PBEsol+D3 gives H3 S2 (space group P1, #1) (at 1.5 GPa) (remark: without LO-TO splitting) a highest phonon wavenumber at q = 0 (without LO–TO splitting) of 2497 1/cm. LDA gives SnGeO4 (space group P2/c) a computed bandgap of 1.62 eV. HSE06 predicts that Bi1 S2 Ti1 (space group P-6m2, #187) (applied [11-20]–[0001] shear of +3.6%) (remark: without LO-TO splitting) has a highest phonon wavenumber at q = 0 (without LO–TO splitting) of 408 1/cm. HSE06 predicts that NbMnFeSn (space group F-43m) has a me* of 0.31 m0. PBEsol predicts that ordered AlP0.2As0.2Sb0.6 (space group R3m, #160) has a volume per atom of 26.0 A^3/atom. r2SCAN gives ordered Mg0.75Cd0.25S0.25Se0.25Te0.5 (space group Cm, #8) (at 2 GPa) a volume per atom of 28.1 A^3/atom. PBEsol gives MnFeIrSn (space group Pmmm) a DOS within ~0.2 eV of EF of 0.889 states/eV per atom, a Fermi velocity averaged over the Fermi surface of 2.330 10⁵ m/s, a spin polarization around the Fermi energy of -36.00 %, a Hill-averaged shear modulus GH of 75.04 GPa, a VRH Young's modulus of 196.4 GPa and a maximum spin magnetic moment on a single atom of 3.181 μ_B. r2SCAN predicts that Ag1 Ni1 Ti2 (space group P4/mmm, #123) (in the unit cell of Sc2NiAg) has a bare c-axis plasma frequency ωp,c of 4.222 eV, a bulk resistivity × MFP, directional mean of 13.65 10⁻¹⁶ Ω m², a resistivity–mean free path product in the basal plane of 14.81 10⁻¹⁶ Ω m² and a ρλ product along [001] of 11.81 10⁻¹⁶ Ω m². As measured, unstrained PbO (P4/nmm) has a volume of 19.67 Å³/atom (182 K, diffraction). rVV10 gives α-PbO ([100] axis strained uniaxially by +0.8%) a volume per atom of 20.8 A^3/atom. rVV10 predicts that CaAgSCl (space group R3m) has an E_f of -1.50 eV/atom. r2SCAN predicts that Al1 Cd1 P1 Se1 (space group R3m, #160) has a mass per unit volume of 4.320 g/cm³, a mean NN distance of 2.442 Å, a cell parameter a of 4.021 Å, a c of 20.54 Å and a mean distance d_avg of the 4 nearest atoms from the Cd site of 2.602 Å. PBEsol gives Ga2AlAs3 (space group P-3m1) (on the lattice of In2AlAs3) a ρλ product along [001] of 9.261 10⁻¹⁶ Ω m². MACE-MPA-0 (machine-learned potential) predicts that Pb2GeSn (space group Pmm2) (at 1.5 GPa) (remark: without LO-TO splitting) has a highest phonon wavenumber at q = 0 (without LO–TO splitting) of 195 1/cm. HSE06 gives SrZnSeO5 (space group C2/c) a volume per atom of 12.3 A^3/atom. PBEsol gives Co2SbAsS2 (space group P21) (+3% uniaxial strain along [001]) (remark: without LO-TO splitting) a highest phonon wavenumber at q = 0 (without LO–TO splitting) of 378 1/cm. SCAN+rVV10 gives Nb1 O8 Si2 Y1 (space group I-4, #82) (remark: doubtful: it includes the strain energy of another functional's geometry) an E_f of -3.24 eV/atom. HSE06 gives Cs1 I3 Rb2 (space group P-3m1, #164) a volume per atom of 54.2 A^3/atom. vdW-DF-C09 predicts that Al5NAs3Sb (space group Cm) has a volume per atom of 21.2 A^3/atom. HSE06+D3 predicts that Ca1 Cl1 I1 (space group C2/m, #12) ([001] axis strained uniaxially by +1.5%) (remark: without LO-TO splitting) has a highest phonon wavenumber at q = 0 (without LO–TO splitting) of 236 1/cm. r2SCAN+D3(BJ) gives C2 I1 N1 O1 (space group P-1, #2) (at 2 GPa) (remark: without LO-TO splitting) a highest phonon wavenumber at q = 0 (without LO–TO splitting) of 2274 1/cm. PBEsol gives Au1 Nb2 V1 (space group Ama2, #40) (in the unit cell of Nb2VRh) a DOS within ~0.2 eV of EF of 1.242 states/eV per atom, a spin polarization around the Fermi energy of 12.10 % and a maximum spin magnetic moment on a single atom of 0.618 μ_B. PBEsol predicts that Br2 F1 Tl3 (space group Immm, #71) has a hole effective mass mh* harmonically averaged over directions of 0.465 m0. optB88-vdW gives Al2 Pt1 Ru2 Ti1 (space group Cmmm, #65) (remark: without LO-TO splitting) a highest phonon wavenumber at q = 0 (without LO–TO splitting) of 341 1/cm. HSE12s predicts that Ba4As2ClBr (space group P2/m) has a computed smallest direct gap of 1.731 eV.